At the r2SCAN+rVV10 level, wz-AlN:Mg,Zr with 16.7% Mg and 16.7% Zr as percentages of all cation sites (0 GPa, Al32Mg8Zr8N48 quasirandom supercell, single configuration, one polar domain) (remark: this method missed its lab check) shows a piezoelectric charge constant d33 of 16.5 pm/V, a piezoelectric charge constant d31 of -6.1 pm/V, a piezoelectric charge constant d15 of -3.1 pm/V and a d33,f of a substrate-clamped film along the c axis of 10.17 pm/V.

According to r2SCAN + SOC + Boltzmann transport with a constant mean free path, Li2AgAl (F-43m) (r2SCAN structure) (remark: the same calculation in r2SCAN missed its lab check) has a low-field Hall coefficient R0 at T = 295 K of 0.613 ×10⁻¹⁰ m³/C.

At the optB88-vdW//rev-vdW-DF2 level, Ru(Me-amd)(CO)2 adsorbed on Ru/Si-terminated CsCl-type RuSi(110) (Me-amd: N,N'-dimethylacetamidinate) (remark: the same calculation in rev-vdW-DF2 missed its lab check) shows a formation energy relative to Ru(s), CH4(g), NH3(g), H2O(g) and H2(g) of 5.79 eV.

At the B2GP-PLYP-D3(BJ)//ωB97X-D3(BJ) level, the gas-phase dissociation Ir(allyl)(CO)2 → Ir(allyl)(CO) + CO (remark: not checked against measurements) shows a D_0 of 2.62 eV.

At the r2SCAN + T-matrix and Boltzmann transport level, a Mo substitutional on B (Mo_B) in zinc blende BP (q = -1, without phonon-carrier scattering) (remark: this method missed its lab check on dopants that give free carriers) shows a defect density threshold for 10% suppression of κph at T = 300 K of 9.5e+17 cm^-3 and a defect density threshold for 50% suppression of κph at T = 300 K of 2.5e+19 cm^-3.

At the ωB97M-V//ωB97X-D3(BJ) level, gaseous SiH(NEt2)2 (name: bis(diethylamido)hydridosilicon) shows a Si 3p character of the excess-electron orbital in the relaxed anion of 60 %, a Si 3s character of the excess-electron orbital in the relaxed anion of 21 %, a N 2p character of the excess-electron orbital in the relaxed anion of 6 %, a H 1s character of the excess-electron orbital in the relaxed anion of 5 % and an RMS orbital radius of the additional electron in the relaxed negative ion of 1.8 Å.

At the r²SCAN level, CrB-type VB shows a unit-cell edge length a of 3.0302 Å, a unit cell dimension b of 8.0028 Å and a lattice parameter c of 2.9571 Å. Experiment gives VB (Cmcm) a = 3.1, b = 8.17, c = 2.98 Å (diffraction, on the paper's own axes).

At the rev-vdW-DF2 level, substitutional Si on the Ta site 0.6 Å below the N-terminated ε-TaN(10-11) surface (remark: this method missed its lab check on pure metals; reference state: metastable, as a structure with a displaced host atom lies lower) shows an E_seg (vs. equivalent site 3.7 Å deep, negative when this site is preferred) of -3.24 eV.

At the B2GP-PLYP-D3(BJ)//ωB97X-D3(BJ) level, gaseous [ZnBr2]2 (name: zinc dibromide dimer) shows a vertical IP of 10.39 eV.

At the r²SCAN level, H in an interstitial position next to a Ge vacancy (H_i–V_Ge) in tetragonal GeO2 (charge state -3) shows a Bader partial charge q on one germanium atom lying 3.9 Å from the defect center of 2.57 e.

At the GGA-PBEsol level, ZrO2 in the tetragonal P42/nmc structure with La replacing 3.12% of the cations and F replacing 1.56% of the anions (cell and ions relaxed to zero stress, single Zr31LaO63F SQS cell) (remark: the same calculation in r2SCAN+rVV10 missed its lab check) shows an εr^S (static, mean) of 53.5, a lowest principal static dielectric constant at constant strain of 20.4, an intermediate principal value of the clamped static dielectric tensor of 69.9 and an ε_max^S (static, largest principal value) of 70.1.

At the rev-vdW-DF2 level, the band of the bend of OH bonded to two Hf (the higher in wavenumber of 2 such; 2 modes per cell) at the reacting site before the step O-H* + Hf(OMe)4 → O-Hf(OMe)3* + MeOH on hydroxyl-terminated monoclinic HfO2(-111) with 2.3 terminal and 2.3 bridged OH per nm² (in-plane cell area of 1.3 nm²) (remark: not checked against measurements) shows an IR intensity per cell with the field normal to the surface of 1.4 km/mol.